First-principles data

molybdite (MoO$_{3}$)
functional: r²SCAN+U
E$_{form}$: -1.87 eV/atom
experiment: formation enthalpy = -753.6 kJ/mol

Sc$_{2}$Ca$_{9}$O$_{12}$ (C2/m)
functional: DFT-HSE06
E$_{form}$: -3.07 eV/atom

AuC12F23 (P1)
functional: rev-vdW-DF2
E$_{form}$: -1.09 eV/atom

SnKAs (P6$_{3}$mc)
functional: DFT-r2SCAN
E$_{form}$: -0.50 eV/atom

CuTe (P6$_{3}$mc)
functional: r²SCAN+rVV10
E$_{form}$: -0.02 eV/atom
experiment: CuTe (Pmmn): formation enthalpy = -23.6 kJ/mol (powder, 298 K, emf)

Mg$_{3}$As$_{2}$O$_{8}$ (Cmce)
functional: DFT-HSE06
E$_{form}$: -2.10 eV/atom
experiment: Mg3As2O8 (phase not stated): formation enthalpy = -712.6 kcal/mol (single crystal)

Pt$_{2}$NiHf$_{3}$ (Cmcm)
functional: DFT-r2SCAN
E$_{form}$: -0.96 eV/atom

AlZn (R$\bar{3}$m)
functional: DFT-r2SCAN
E$_{form}$: 0.02 eV/atom

Au$_{2}$Sr$_{3}$ (R$\bar{3}$)
functional: r²SCAN+rVV10
E$_{form}$: -0.66 eV/atom

Co$_{2}$MgGe$_{2}$ (I4/mmm)
functional: DFT-r2SCAN
E$_{form}$: -0.09 eV/atom

Ru$_{2}$TaZr (Fm$\bar{3}$m)
functional: DFT-r2SCAN
E$_{form}$: -0.52 eV/atom

Ca2LaMg2Ge2O8(AsO4) (I41/acd)
functional: PBE0
E$_{form}$: -2.53 eV/atom